First-principles data

DFT-PBEsol run on NaLiRaSnSe4 in I-4, -1.6% biaxial strain in the (001) plane finished: volume = 28 A^3/atom
DFT-r2SCAN run on vanadium mononitride in No. 109 finished: volume = 9 A^3/atom [experiment: VN (Fm-3m): volume 8.79 Å³/atom (diffraction)]
DFT-HSE06 run on FeO6RuSr2 in No. 12, +0.5% [100] uniaxial strain finished: volume = 12 A^3/atom
DFT-PBEsol run on zinc(II) selenide in No. 194 finished: volume = 22 A^3/atom [experiment: ZnSe (F-43m): volume 22.76 Å³/atom (diffraction)]
DFT-r2SCAN run on IrNi5 in No. 189, at 16 gigapascals (remark: doubtful) finished: volume = 11 A^3/atom
rVV10 run on C17H15NO4 in No. 1 finished: volume = 9 A^3/atom [experiment: volume 10.02 Å³/atom (293 K, diffraction)]
SevenNet-0 (machine-learned potential) run on ScZn3AlO6 in R3m finished: volume = 12 A^3/atom
MACE-MPA-0 (machine-learned potential) run on C3Fe4O in No. 166 finished: volume = 9 A^3/atom